Q: What does r2SCAN give for Ag3TeSe4 (space group Cmmm) (+0.5% uniaxial strain along [001])?
A: The length of lattice vector a is 7.909 Å, the lattice parameter b is 7.969 Å, the c is 5.603 Å, the mass per unit volume is 7.214 g/cm3, the average nearest-neighbour interatomic distance is 2.799 Å and the shortest Te nearest-neighbour distance is 2.802 Å.

Q: What does PET-OMAD-S (machine-learned potential) give for SrZn3Ga (space group I4mm)?
A: The min. optical phonon freq. at Γ (imag. as negative) is 67.83 1/cm.

Task: estimate the HSE06 result for Sc2GeO5 (space group C2/c) (-1% uniaxial strain along [010]) (remark: doubtful).
Answer: directionally averaged hole effective mass (harmonic mean) 2.789 m_0

Q: What does TPSS give for Zn7HgSe7Te (space group P3m1) (under uniaxial strain of -2% in the [0001] direction)?
A: The theoretical electronic band gap is 0.49 eV.

Q: What does HSE06 give for Bi2WO6 (space group C2/m) ((100) plane strained biaxially by -2%)?
A: The theoretical electronic band gap is 3.04 eV.

Q: What does PBEsol give for SrZrN2 (space group I-42d) (at 1.5 GPa)?
A: The theoretical smallest valence-to-conduction band gap at the same k-point is 2.474 eV.

Q: What does GAM give for YAg2Al2 (space group I4/mmm) (remark: doubtful: it relaxed to a cell whose proportions differ from the given one's by over 8%)?
A: The DOS near E_F (about ±0.2 eV) is 0.504 states/eV per atom.

Q: What does PET-OMat-S (machine-learned potential) give for TaNb2MoC4 (space group Cm) (+3.6% shear deformation between [100] and [010])?
A: The total energy per atom referenced to zero strain is 9.727 meV per atom and the shear stress is 7.646 GPa.

Experiment gives SrPbO3 (Pnma) a volume of 14.54 Å³/atom (diffraction).
Task: estimate the r2SCAN result for SrPbO3 (space group Imma).
Answer: volume per atom 14.9 Å³/atom

Task: estimate the r2SCAN result for Cd2ZnS2Se (space group P3m1) (under an applied pressure of 1.5 GPa).
Answer: directionally averaged hole effective mass (harmonic mean) 0.366 m_0

Q: What does PET-OMat-S (machine-learned potential) give for Ag3SiTe4 (space group I-42m)?
A: The C44 is 13.84 GPa, the isotropic Poisson ratio (VRH) is 0.387, the polycrystalline P-wave velocity is 3.102 km/s, the S-wave velocity of the polycrystalline material is 1.332 km/s and the Debye characteristic temperature from elastic data is 142.4 K.

Task: estimate the HSE06 result for Ru11Si5 (space group Pm-3m).
Answer: DOS near E_F (about ±0.4 eV) 0.260 states/eV per atom, DOS spin polarization near E_F 9.32 % and highest spin magnetic moment among all atomic sites 1.291 μB

Experiment gives ScNi2 (Fd-3m) a = 6.906 Å (diffraction).
Q: What does r2SCAN give for C15 ScNi2?
A: The length of lattice vector a is 6.855 Å, the mass per unit volume is 6.695 g/cm3, the average nearest-neighbour interatomic distance is 2.563 Å, the shortest Ni nearest-neighbour distance is 2.424 Å and the maximum first-shell bond length around nickel is 2.424 Å.

Task: estimate the HSE06 result for Mg4Zn3CdSe8 (space group C2) (+1.5% uniaxial strain along [001]).
Answer: theoretical smallest valence-to-conduction band gap at the same k-point 2.799 eV, directionally averaged hole effective mass (harmonic mean) 0.442 m_0, total energy per atom referenced to zero strain 1.117 meV per atom and applied uniaxial stress (σ > 0 for tension) 0.840 GPa

Q: What does PBEsol give for CoSi2 (space group C2/m) (on the lattice of CoGe2)?
A: The average nearest-neighbour interatomic distance is 2.394 Å and the first-shell ⟨d⟩ at the Si site is 2.520 Å.

Q: What does r2SCAN give for Ta3PdNi2 (space group P4/mmm) (remark: doubtful)?
A: The DOS near E_F (about ±0.2 eV) is 0.934 states/eV per atom.